DFT results

crystal & symmetry & theory & atomic volume [Å3/atom] & measured \\
\hline
tetragonal SrPtSi & #129 & r2SCAN meta-GGA & 25 & - \\
hexagonal La6AlSb2 & #189 & r²SCAN+D3(BJ) & 32 & - \\
monoclinic HfSc2Ru4In & #12 & PET-OMat-S (machine-learned potential) & 17 & - \\
tetragonal Y5Ir4Ni & #123 & r²SCAN+rVV10 & 20 & - \\
monoclinic Ti4Mo3 & #12 & r2SCAN meta-GGA & 16 & - \\
monoclinic CdSn5Te6 & #12 & DFT (PBEsol) & 30 & - \\
BaTa2O6 & P-31m & DFT-LDA & 15 & - \\
trigonal HgGaTeI & #156 & DFT-LDA & 30 & - \\
rock salt ZrN & #225 & PET-OMat-S (machine-learned potential) & 12 & volume 11.99 Å³/atom (diffraction) \\
hexagonal BaNi2Si & #194 & DFT (PBEsol) & 19 & - \\
Ba3Ca & P4/mmm & PET-OMAD-S (machine-learned potential) & 53 & - \\
monoclinic ordered Al0.25In0.75Se & #8 & DFT-LDA & 27 & - \\
tetragonal YPt2Cu2 & #139 & MACE-MPA-0 (machine-learned potential) & 18 & - \\
cubic Nb4Co3IrPb4 & #215 & HISS & 18 & - \\
orthorhombic Hf2ZrCo & #36 & r²SCAN+rVV10 & 19 & - \\
Sc2CF2 MXene & P-3m1 & r2SCAN meta-GGA & 13 & - \\